{"compound": "Ru2Mn", "space_group": "P-3m1", "system": "on the lattice of Fe2Mn", "method": "PBEsol", "mean distance to the nearest neighbour [Å]": 2.358, "mean distance from the Ru site to its 8 nearest neighbours [Å]": 2.434}
{"compound": "AlGaPAs", "space_group": "Pmm2, orthorhombic", "system": "+1.5% biaxial strain parallel to (100)", "method": "HSE06", "theoretical band gap [eV]": 1.79}
{"compound": "PdScNS", "space_group": "P4/mmm, tetragonal", "method": "LDA", "volume [Å³/atom]": 13.4}
{"compound": "CO2", "space_group": "Pa-3", "system": "at 1 GPa", "method": "rVV10", "remark": "doubtful", "hole mass (harmonic mean over directions) [m_e]": 3.900}
{"compound": "rhombohedral Bi", "space_group": "R-3m", "method": "r²SCAN", "volume [Å³/atom]": 36.7, "measured": "volume = 35.39 Å³/atom (diffraction)"}
{"compound": "CoTeBr", "space_group": "P3m1, trigonal", "system": "same cell size and shape as RhTeBr", "method": "DD-RSH-CAM", "theoretical smallest direct gap [eV]": 2.351}
{"compound": "Ni₃CoV₄Si₄", "space_group": "Pmm2, orthorhombic", "method": "r²SCAN", "formation energy [eV/atom]": -0.23}
{"compound": "LaCl₃ (lanthanum chloride)", "space_group": "P6₃/mmc, hexagonal", "method": "PBEsol+D3(BJ)", "formation energy [eV/atom]": -2.55, "measured": "LaCl3 (P63/m): formation enthalpy = -253.1 kcal/mol (298 K)"}
{"compound": "WN", "space_group": "Pnma", "method": "LDA (VWN)", "theoretical band gap [eV]": 0.00}
{"compound": "AgSeO₂F", "space_group": "P2₁/m, monoclinic", "method": "r²SCAN", "electron effective mass [m_e]": 1.17}
{"compound": "ZnLaPTe", "space_group": "R-3m, rhombohedral", "method": "r2SCAN+D3(BJ)", "density [g/cm³]": 5.466, "mean distance to the nearest neighbour [Å]": 2.760, "lattice constant a [Å]": 4.256, "lattice constant c [Å]": 42.16, "mean distance from the La site to its 6 nearest neighbours [Å]": 3.105}
{"compound": "GaScO₃", "space_group": "P6₃/mmc, hexagonal", "system": "same cell size and shape as ScInO₃", "method": "PBEsol", "electron effective mass [m_e]": 0.24}
{"compound": "Ga₂Ni₂Y", "space_group": "Fddd, orthorhombic", "method": "HSE06", "remark": "without LO-TO splitting", "highest zone-center phonon [cm-1]": 289}
{"compound": "Cd₄SSeTe₂", "space_group": "Cmmm, orthorhombic", "method": "r²SCAN", "formation energy [eV/atom]": -0.47}
{"compound": "Ga₂ZnSSe₃", "space_group": "P1, triclinic", "method": "HSE06", "volume [Å³/atom]": 23.7}
{"compound": "TiRh", "space_group": "Pmma", "method": "N12", "formation energy [eV/atom]": -0.71, "measured": "TiRh (phase not stated): formation enthalpy = -143 kJ/mol (calorimetry at 1400 K, high-temperature mixing calorimetry)"}
{"compound": "NiSe₂ (nickel diselenide)", "space_group": "Pa-3, cubic", "method": "PET-OMat-S (machine-learned potential)", "remark": "doubtful: it includes the strain energy of another functional's geometry", "formation energy [eV/atom]": -0.23, "measured": "formation enthalpy = -26 kcal/mol (298 K)"}
{"compound": "Cu₄Ti₃", "space_group": "I4/mmm, tetragonal", "system": "-0.8% [001] uniaxial strain", "method": "r²SCAN", "magnetic moment [μB/atom]": 0.07}
{"compound": "CdNb₂O₆ (cadmium metaniobate)", "space_group": "C2/m, monoclinic", "system": "-3.6% biaxial strain parallel to (001)", "method": "HSE06+BSE", "binding energy of the lowest direct exciton [eV]": 0.490, "reflectance at 589 nm [%]": 14.63, "refractive index at 589 nm": 2.239}
{"compound": "PtPd₂CoTe₆", "space_group": "R-3, rhombohedral", "method": "optB86b-vdW", "remark": "doubtful: it includes the strain energy of another functional's geometry", "formation energy [eV/atom]": -0.26}
{"compound": "NiB₂SiO₆", "space_group": "R-3, rhombohedral", "method": "HSE06", "theoretical band gap [eV]": 5.76}
{"compound": "C14H8Se2", "space_group": "P21/c", "method": "LDA", "remark": "doubtful", "hole mass (harmonic mean over directions) [m_e]": 3.662}
{"compound": "Ru₃CoSc₄C₈", "space_group": "I-42m, tetragonal", "system": "pressurized to 6 GPa", "method": "vdW-DF3-opt1", "density of states within about 0.4 eV of the Fermi level [states/eV per atom]": 0.423}
{"compound": "Cu₅Ag₃", "space_group": "P2/m, monoclinic", "method": "r²SCAN", "remark": "doubtful: the k-mesh, or the interpolation on it, may be too coarse", "density of states within about 0.2 eV of the Fermi level [states/eV per atom]": 0.281}
{"compound": "Pt2Mo-type Ni₂V", "space_group": "Immm, orthorhombic", "system": "+1.2% biaxial strain parallel to (001)", "method": "HSE06", "density of states within about 0.2 eV of the Fermi level [states/eV per atom]": 0.628, "mean Fermi velocity [10⁵ m/s]": 4.857, "energy relative to the unstrained cell [meV/atom]": 4.138, "mean in-plane stress, positive in tension [GPa]": 4.867}
{"compound": "Sc₂Ti₆N", "space_group": "P-3m1, trigonal", "method": "PET-OMAD-S (machine-learned potential)", "elastic constant C44 [GPa]": 45.57, "Poisson's ratio (Hill average)": 0.318, "longitudinal speed of sound in a polycrystal [km/s]": 5.658, "transverse speed of sound in a polycrystal [km/s]": 2.921, "elastic Debye temperature [K]": 382.5}
{"compound": "Mg2ZrSnN4", "space_group": "P2/m", "method": "SevenNet-0 (machine-learned potential)", "remark": "without LO-TO splitting", "highest zone-center phonon [cm-1]": 580}
{"compound": "NbHf2SiC4", "space_group": "P3m1", "method": "r²SCAN", "volume [Å³/atom]": 14.0}
{"compound": "Zn₄Au₄ScYSr₂", "space_group": "C2/m, monoclinic", "method": "BLYP", "remark": "doubtful: it includes the strain energy of another functional's geometry", "formation energy [eV/atom]": -0.70}
{"compound": "PdBa₂O₂F₂", "space_group": "I4/mmm, tetragonal", "method": "PBEsol", "volume [Å³/atom]": 17.0, "measured": "volume = 17.19 Å³/atom (diffraction)"}
{"compound": "WTi₃C₂N₂", "space_group": "R-3m, rhombohedral", "method": "r²SCAN", "theoretical band gap [eV]": 0.00}
{"compound": "Co₃Ti", "space_group": "I4/mmm, tetragonal", "method": "LDA", "remark": "doubtful", "volume [Å³/atom]": 10.7, "measured": "Co3Ti (Pm-3m): volume = 11.38 Å³/atom (diffraction)"}